Computed values

Task: estimate the PBE+D3(BJ) result for a 2D sheet of InVSe4 [Pmn21, orthorhombic] (2-layer stack).
Answer: density of states within about 0.2 eV of the Fermi level 0.496 states/eV per atom

Task: estimate the PET-OMat-S (machine-learned potential) result for a substitutional lead impurity at the platinum site (next to 5 Ge, 4 Ni and 1 Si) in Pt2Ni2SiGe3 [Pm, monoclinic] (1 out of 8).
Answer: substitution energy 3.76 eV

Task: estimate the PBEsol result for a (100) thin film of TaW (about 8 Å thick, with molybdenum in place of the outermost tantalum).
Answer: mean distance to the nearest neighbour 2.662 Å, height between the outermost atoms 5.989 Å and distance from a replaced site to the nearest atom of the rest of the film 2.635 Å

Task: estimate the PET-OMat-S (machine-learned potential) result for neutral antisite titanium on the strontium sublattice in cubic strontium titanate (40-atom host supercell, chemical potentials taken from the elemental phases).
Answer: formation energy 4.73 eV

Q: What does PBEsol give for LiZnNbO4 (lithium zinc niobate) [P4122, tetragonal]?
A: The theoretical widest gap near the Fermi level is 2.873 eV and the theoretical gap between filled and empty levels is 2.873 eV.

Task: estimate the PBE result for the (010) surface of Si3CSn2 [Imm2] (11.8 Å film).
Answer: work function 4.35 eV

Task: estimate the rev-vdW-DF2 result for a 2D sheet of Sn2BiSb3Te8 [Pm, monoclinic] (2-layer stack).
Answer: electron effective mass 0.10 m_e

Task: estimate the HSE06 result for the (11-20) face of Hg3S2Te [P3m1, trigonal] (thickness t = 6.6 Å).
Answer: electron affinity 4.26 eV

Task: estimate the r²SCAN+D3(BJ) result for a substitutional carbon impurity at the nitrogen site (site 4 of 4) in α-silicon nitride (1 out of 16).
Answer: net spin moment of the cell 1 μB and largest spin moment on one atom 0.390 μB

Q: What does HSE06@PBE give for a 2D sheet of In5GaTe6?
A: The theoretical band gap is 1.98 eV.

Q: What does PBE+D3(BJ) give for Al6In2Te2Se3S3 [P3m1, trigonal]?
A: The hole mass (harmonic mean over directions) is 0.674 m_e, the energy of mixing from In8Te2Se3S3 and Al8Te2Se3S3 in the P3m1 structure is 24.46 meV/atom and the highest zone-centre vibration of the computed cell is 450.1 cm⁻¹.

Task: estimate the WC result for a substitutional indium impurity at the silicon site (site 1 of 2) in 6R-calcium disilicide (1 out of 16) (remark: doubtful: it includes the strain energy of another functional's geometry).
Answer: substitution energy 0.76 eV

Task: estimate the optB88-vdW result for HfWO5 [Pm, monoclinic] (remark: doubtful: it includes the strain energy of another functional's geometry).
Answer: formation energy -2.88 eV/atom

Task: estimate the PBE result for a neutral La-on-K antisite in KLaTe2 [R-3m] (28-atom cell).
Answer: mean outward shift of the defect site's first shell of neighbours -0.207 Å and largest shift of a host atom 0.215 Å

Task: estimate the PBEsol result for a substitutional aluminum impurity at the hafnium site (6-fold site) in Hf5SiN8 [F-43m, cubic] (dopant: Al, 10%).
Answer: lattice constant a 8.745 Å, mean distance from the doped site to its 6 nearest neighbours 2.125 Å and change in volume per atom -1.895 %

Q: What does PBEsol give for the (110) face of tetragonal chromium monoboride (thickness t = 4.1 Å) (remark: doubtful)?
A: The density of states within about 0.2 eV of the Fermi level is 0.700 states/eV per atom.

Task: estimate the PBE result for a neutral O vacancy (next to 1 V) in VNbMo2O10 [P4mm] (28-atom cell) (remark: doubtful).
Answer: density of states within about 0.4 eV of the Fermi level 0.307 states/eV per atom and spin polarisation near the Fermi level 5.63 %

Q: What does PBEsol give for a substitutional molybdenum impurity at the niobium site in Hf3Nb2Al3 [P63/mcm, hexagonal] (1 out of 8)?
A: The density of states within about 0.4 eV of the Fermi level is 0.698 states/eV per atom.

Task: estimate the PET-MAD-S 1.6 (machine-learned potential) result for a 2D sheet of ordered TaS0.5Se1.5 [Pm, monoclinic] (1L nanosheet) (remark: doubtful: it includes the strain energy of another functional's geometry).
Answer: formation energy -0.98 eV/atom

Task: estimate the PBE result for the (100) surface of Cu3Al [Pmmn] (6.4 Å film).
Answer: density of states within about 0.2 eV of the Fermi level 0.418 states/eV per atom

Q: What does MS2 give for Li2AlGaTe4 [I-4, tetragonal] (remark: doubtful: it includes the strain energy of another functional's geometry)?
A: The energy of mixing from LiGaTe2 and LiAlTe2 in the I-42d structure is 0.529 meV/atom.

Task: estimate the HSE06@PBE result for the (10-10) face of hexagonal cadmium telluride (thickness t = 16.2 Å).
Answer: theoretical band gap 1.70 eV
In the lab, CdTe (P63mc) shows a band gap of 1.47 eV (film, UV-Vis absorption).

Q: What does PBEsol give for the (001) face of TiSiGe [P2/c, monoclinic] (thickness t = 6.0 Å)?
A: The mean distance to the nearest neighbour is 2.501 Å, the distance between the film's outermost nuclei is 5.173 Å and the shortest distance between two atoms is 2.445 Å.

Task: estimate the PBEsol result for a substitutional sulfur impurity at the phosphorus site in NaSnP [Cmc21, orthorhombic] ((10-10) biaxial strain ε∥ = +1% (ordered-cell indexing), 1 of 8 sublattice sites) (remark: doubtful: it includes the strain energy of another functional's geometry).
Answer: substitution energy -0.54 eV

Q: What does PET-MAD-S 1.6 (machine-learned potential) give for Zr4SiN3 [P2/m]?
A: The volume is 13.9 Å³/atom.

Task: estimate the PBEsol result for a substitutional nickel impurity at the iron site in Ca2MnFeSi2 [P-4m2, tetragonal] (1 out of 4).
Answer: lattice constant a 3.892 Å, lattice constant c 7.401 Å, mean distance from the doped site to its 4 nearest neighbours 2.345 Å and change in volume per atom -0.286 %

Q: What does PBEsol give for a neutral Hf vacancy in HfGeO4 [Cmmm] (24-atom cell, from the pure elements)?
A: The formation energy is 15.53 eV.

Q: What does PBE give for a substitutional hafnium impurity at the molybdenum site in Ti2Mo2C3Si [P63/mmc, hexagonal] (dopant: Hf, 8.33%)?
A: The density of states within about 0.4 eV of the Fermi level is 0.431 states/eV per atom.

Task: estimate the PBE+D3(BJ) result for WMo3S8 [P-6m2].
Answer: elastic constant C13 10.85 GPa, elastic constant C33 65.62 GPa and elastic constant C44 21.22 GPa

Task: estimate the PW91 result for the (001) surface of Ta2NbC3 [I4/mmm] (20.0 Å film).
Answer: density of states within about 0.2 eV of the Fermi level 0.304 states/eV per atom

Task: estimate the PBE result for Ga2Al3As3Sb2 [Cm, monoclinic].
Answer: hole mass (harmonic mean over directions) 0.302 m_e, shear modulus (Hill average) 34.38 GPa and Young's modulus (Hill average) 85.59 GPa

Q: What does SevenNet-l3i5 (machine-learned potential) give for the (11-20) face of ZnPbNP [P3m1, trigonal] (thickness t = 7.5 Å)?
A: The surface energy is 0.38 J/m2.